DFT results

compound & symmetry & system & functional & result & lab value \\
\hline
Ga2Sc3N5 & C2/m & - & DFT (r2SCAN) & CBM effective mass 0.50 m_0 & - \\
GaInO3 & P63/mmc & -1.6% biaxial strain in the (0001) plane & DFT (LDA) & mean atomic volume 11 A^3/atom & unstrained GaInO3 (P63/mmc): volume = 11.42 Å³/atom (diffraction) \\